First-principles data

AlIn2P3 (I-4m2, #119) | DFT-PBEsol | theoretical smallest direct gap 1.263 eV
graphite (C) (P63/mmc), +1% biaxial strain in the (0001) plane | hybrid DFT (HSE06) | theoretical band gap 0.0 eV [measured: unstrained C (graphite, P63/mmc): band gap 0.0 eV (0 K)]
calcium cyanamide (CaCN2) (R-3m, #166), under 6 GPa pressure | HSE06@PBE | theoretical smallest direct gap 5.686 eV
CdTi (P4/nmm, #129), +3% equibiaxial strain in (001), other strain components zero | DFT-PBEsol | density of states within about 0.2 eV of the Fermi level 0.705 states/eV per atom | mean Fermi velocity 3.138 10⁵ m/s | Drude plasma energy (mean over directions) 3.964 eV | Drude plasma energy (in the basal plane) 4.085 eV | Drude plasma energy (along c) 3.710 eV | resistivity times mean free path, ρλ (mean over directions) 15.40 10⁻¹⁶ Ω m²
CsCaH3 (Pm-3m) | GLLB-SC (remark: doubtful) | hole mass (harmonic mean over directions) 1.078 m_e
AlB2-type ZrB2 (P6/mmm), -1% biaxial strain in the (10-10) plane | DFT-PBEsol | lattice constant c 3.471 Å | density 6.304 g/cm³ | mean distance to the nearest neighbour 2.042 Å | shortest distance from B to its first shell of neighbours 1.809 Å | longest distance from B to its first shell of neighbours 1.830 Å | strain normal to the (10-10) plane 0.336 % [measured: unstrained ZrB2 (C32, P6/mmm): a = 3.169, c = 3.532 Å; unstrained ZrB2 (P6/mmm): density 6.11 g/cm³ (theoretical (fully dense))]
zinc-blende cadmium telluride (F-43m, #216) | DFT-PBEsol | mean lattice thermal conductivity at 300 K 6.212 W/(m K) | mean lattice thermal conductivity at 300 K with a single isotope of each element 6.363 W/(m K) [measured: thermal conductivity 0.06 W/(cm K) (zincblende)]
ZnBeSe2 (R3m, #160) | WC | volume 20 Å³ per atom
Ga2Li (Fm-3m, #225) | DFT-PBE (remark: without LO-TO splitting) | top optical phonon 396 cm⁻¹
palladium (Pd) (Fm-3m, #225), biaxial ε∥ = -2%, (001) plane | DFT-PBE | volume 15 Å³ per atom [measured: unstrained Pd (Fm-3m): volume 14.71 Å³/atom (diffraction)]
Ca3NSb (Pm-3m, #221), ε_[001] = +1.2%, uniaxial | PBE+D3 | energy relative to the unstrained cell 1.283 meV/atom | uniaxial stress, positive in tension 1.494 GPa
ordered Hf0.75Ti0.25N (Pm-3m, #221) | DFT-PBEsol | density 12.16 g/cm³ | mean distance to the nearest neighbour 2.218 Å | lattice constant a 4.436 Å | mean distance from Ti to its 6 nearest neighbours 2.218 Å | mean distance from Hf to its 6 nearest neighbours 2.218 Å
Zr3RuN4 (I4/mmm, #139), keeping the HfZr3N4 lattice | DFT (r2SCAN) | density of states within about 0.2 eV of the Fermi level 0.467 states/eV per atom
ordered In0.5Al0.5N (R-3m, #166) | PET-OMAD-S (machine-learned potential) (remark: without LO-TO splitting) | top optical phonon 618 cm⁻¹
AlBAs2 (R3m, #160), -2.25% equibiaxial strain in (0001), other strain components zero | DFT (r2SCAN) | theoretical smallest direct gap 1.037 eV
AgAl3 (P4/mmm, #123), keeping the Ru3Ag lattice | DFT-PBE | density of states within about 0.2 eV of the Fermi level 0.291 states/eV per atom | mean Fermi velocity 10.82 10⁵ m/s
cubic boron arsenide | HSE06@PBE | theoretical smallest direct gap 4.092 eV [measured: smallest direct gap 4.12 eV (zinc blende, 300 K, spectroscopic ellipsometry)]
CsLi3F4 (Pm-3m) | PET-OMAD-S (machine-learned potential) | volume 16 Å³ per atom
GaB2N2P (I-4m2, #119), +3.6% equibiaxial strain in (001), other strain components zero | DFT (LDA) | hole mass (harmonic mean over directions) 0.359 m_e | energy relative to the unstrained cell 35.49 meV/atom | mean in-plane stress, positive in tension 15.86 GPa
B2 AlIr, under 2.5 GPa pressure | DFT-PBEsol | Poisson's ratio (Hill average) 0.323 | longitudinal speed of sound in a polycrystal 5.402 km/s | transverse speed of sound in a polycrystal 2.764 km/s | elastic Debye temperature 389.7 K
zinc-blende mercury selenide, under 4 GPa pressure | DFT (r2SCAN) | theoretical band gap 0.0 eV [measured: HgSe (F-43m) at ambient pressure: band gap 0.0 eV (zero-gap material)]
ordered Mg0.5Zn0.5S0.5Se0.5 (Pmm2, #25) | PW91 | volume 24 Å³ per atom
Cd2SrSi2 (I4/mmm, #139) | DFT (LDA) | volume 21 Å³ per atom
AlMg (Fd-3m, #227), keeping the LiAl lattice | DFT (LDA) | density of states within about 0.2 eV of the Fermi level 0.395 states/eV per atom